* tetragonal Al2O3 (aluminum oxide) [P-4m2, No. 115]: DFT (PBEsol) volume per atom 10 A^3/atom; vs expt.: Al2O3 (R-3c): volume 8.47 Å³/atom (diffraction)
* Be2MnV2O6 [Pnnm]: PBE+U maximum atom-resolved spin moment 4.590 μ_B